Simulation summary

| crystal | space group | system | method | result | experiment |
|---|---|---|---|---|---|
| In2Ga2TeSe3Cl4 | P1, triclinic | - | HSE06 | theoretical VBM–CBM gap 3.12 eV | - |
| Pd2Zn | I4/mmm | - | LDA | shear modulus 68 GPa; elastic modulus (E) 182 GPa | - |
| Mg3B4O | P3m1, trigonal | - | isotropic Eliashberg theory in r²SCAN | superconducting critical temperature Tc from the isotropic Eliashberg equations 23.0 K | - |
| HfTiNb2O6N2 | P-1, triclinic | - | r2SCAN | mass density 6.94 g/cm^3 | - |
| purple plague (AuAl2) | - | - | G0W0@r²SCAN | τe at 2 eV (G₀W₀) 16.4 fs; λ_IMFP of electrons at an energy of 2 eV (G0W0) 12.2 nm; λ_IMFP of electrons at an energy of 5 eV (G0W0) 3.8 nm; G0W0 hole lifetime at 2 eV 6.3 fs; G0W0 hole inelastic mean free path at 2 eV 6.1 nm | - |
| Mg6GaSi2 | P-3m1, trigonal | spin-orbit: if heavy | isotropic Eliashberg theory in r²SCAN | superconducting critical temperature Tc from the isotropic Eliashberg equations 0.0 K | - |
| ZnPo | F-43m | - | HSE06 | theoretical minimum direct band gap 0.54 eV | - |
| ZnCN2 | I-42d, tetragonal | - | r²SCAN+rVV10 | theoretical VBM–CBM gap 3.81 eV | band gap = 4.32 eV (indirect gap) |
| Sr4HgMn2O9 | P321, trigonal | temperature: 300 | Boltzmann equation in PET-OMat, on a structure that the potential relaxed and DFT didn't | wave-like tunneling fraction of κL at 300 K from the Boltzmann transport equation with a machine learning potential 38.58 %; proportion of heat-carrying phonon scattering due to 4-phonon interactions at 300 K (Peierls-Boltzmann equation, machine-learning force field) 8.9 %; Λ50 at 300 K (phonon BTE, MLIP) 7.6 nm; κph(300 K) along a from Boltzmann transport with a machine-learned force field 0.95 W/mK; κL along b at 300 K (BTE, MLIP) 0.95 W/mK; c-axis κ_lat at 300 K from Boltzmann transport with a machine-learned force field 2.24 W/mK | - |
| Hf3WN6 | Ia-3, cubic | - | HSE06 | theoretical VBM–CBM gap 1.96 eV | - |
| MgRh2O4 | Fd-3m, cubic | temperature: 300 | Boltzmann equation in PET-MAD, on a structure that the potential relaxed and DFT didn't | average lattice thermal conductivity at 300 K from the Boltzmann transport equation with a machine-learned potential 52.53 W/mK; κL along the highest-κL direction (BTE, MLIP, 300 K) 52.53 W/mK; lattice contribution to the thermal conductivity at 300 K, minimized over direction (Boltzmann equation, ML interatomic potential) 52.53 W/mK; ratio of largest to smallest principal lattice thermal conductivity at 300 K from the phonon Boltzmann equation with a machine-learnt potential 1.00; average isotopically pure lattice thermal conductivity at 300 K (BTE, machine-learning potential) 52.80 W/mK; average phonon linewidth-to-frequency ratio at 300 K from the Boltzmann transport equation with a machine-learned interatomic potential 0.54 % | - |
| NaAgSb2 | C2221, orthorhombic | - | HSE06 | cell volume per atom 28.0 Å³ per atom | - |
| Au2Al7N7 | P3m1, trigonal | - | r2SCAN | mass density 6.08 g/cm^3; cohesive energy (E_coh) 5.40 eV atom⁻¹; D(EF) 0.055 per eV per atom | - |
| CdSb2Br2 | R-3m, rhombohedral | temperature: 900, bands: hse06, carriers: electrons, doping: 19 | perturbation theory (r²SCAN) | ε∞ used in AMSET 7.0 | - |
| Li2MgSe2 | P42/nmc, tetragonal | - | r²SCAN+rVV10 | K0 41 GPa | - |
| CuAl4 | I4/mmm, tetragonal | - | r2SCAN | shear modulus 51 GPa; elastic modulus (E) 131 GPa | - |
| K2MgHgCdTe4 | I222, orthorhombic | - | HSE06 | theoretical minimum direct band gap 2.11 eV; theoretical band-gap energy (incl. SOC) 1.90 eV | - |
| CsCdAs | P63/mmc, hexagonal | - | r²SCAN+rVV10 | mass density 5.17 g/cm^3; decomposition energy (negative if stable) 42 meV per atom; cohesive energy (E_coh) 2.25 eV atom⁻¹ | - |
| Hf3P4 | I-43d, cubic | - | r2SCAN | mass density 9.13 g/cm^3; decomposition energy (negative if stable) 156 meV per atom; cohesive energy (E_coh) 5.76 eV atom⁻¹; D(EF) 0.10 per eV per atom | - |
| NaMoO2 | P-1, triclinic | temperature: 900, bands: hse06, carriers: electrons, doping: 19 | AMSET without the carriers' screening of phonons (r²SCAN's bands fitted to HSE06's, with spin-orbit coupling) | μn at 900 K from AMSET 2 cm2/V·s; electron mobility μe at 900 K along the second-highest-mobility axis (AMSET) 1 cm2/V·s; ratio of POP to total scattering rate for electrons in the pristine crystal at T = 900 K 93 %; polar optical phonon scattering rate of electrons in the pure crystal at 900 K 360.3 per ps; electron drift mobility μ computed using AMSET at a carrier density of 10¹⁹ cm⁻³ and 900 K 2 cm2/V·s; electrical conductivity σ calculated with AMSET for 10¹⁹ cm⁻³ electron doping at 900 K 3 S/cm | - |
| Al5BO5 | P3, trigonal | - | r2SCAN | ion-clamped dielectric constant (r²SCAN) 3.94 | - |
| Mg4As2Te | Fd-3m, cubic | (100) face | r2SCAN | surface energy per unit area 0.68 J/m² | - |
| MoN | P-6m2 | - | r²SCAN with the coupling to phonons | Sommerfeld constant γ from r2SCAN 2.85 mJ/(mol K²) | - |
| ZrSnO3 | R-3, rhombohedral | - | r2SCAN | cell volume per atom 18.2 Å³ per atom | - |
| Li4Cu3 | P6/mmm, hexagonal | - | r2SCAN | magnetic moment per atom 0.00 μB/atom | - |
| Cu3Au-type ZrPt3 | - | (110) face | r²SCAN+rVV10 | surface energy per unit area 2.69 J/m² | - |
| NaMgBi | Pbca, orthorhombic | - | r2SCAN | formation energy -0.47 eV atom⁻¹ | - |
| LiFeInWO6 | P1 | - | r²SCAN+U | magnetic moment per atom 0.00 μB/atom | - |
| L12 Fe3Al | - | - | r2SCAN | magnetic moment per atom 1.80 μB/atom | Fe3Al (Fm-3m): saturation moment per atom = 1.3 μB |
| MgTi2ZnAl4 | Pmmm, orthorhombic | - | r2SCAN | formation energy -0.35 eV atom⁻¹ | - |
| Bi2O3 | C2/c, monoclinic | - | DD-RSH-CAM with spin-orbit coupling | theoretical DD-RSH-CAM direct–fundamental gap difference Eg,dir − Eg 0.26 eV | - |
| Fe3Pd | Fm-3m, cubic | - | r2SCAN | formation energy 0.02 eV atom⁻¹ | - |